DFT results

r2SCAN meta-GGA run on Ca3Ga3Al (C2/m) finished: average volume per atom = 24.2 Å^3/atom
r2SCAN meta-GGA run on Ba2IrO6Sc (Fm-3m, No. 225) finished: average volume per atom = 13.5 Å^3/atom
r2SCAN meta-GGA run on PTa (Fm-3m, No. 225), NM calculation finished: average volume per atom = 16.0 Å^3/atom
r2SCAN+rVV10 run on Dy5Bi4Te (I4/m) finished: average volume per atom = 30.3 Å^3/atom
r2SCAN meta-GGA run on Co2Fe2Ge (R-3m, No. 166) finished: average volume per atom = 11.5 Å^3/atom
r2SCAN+rVV10 run on LiNaTe (Pnma, No. 62) finished: average volume per atom = 24.1 Å^3/atom; vs expt.: volume = 25.07 Å³/atom (diffraction)
r2SCAN0 run on N40PtSi29 (P1, No. 1) finished: average volume per atom = 10.3 Å^3/atom
r2SCAN meta-GGA run on Ba2O3Pt (Imm2, No. 44) finished: average volume per atom = 17.7 Å^3/atom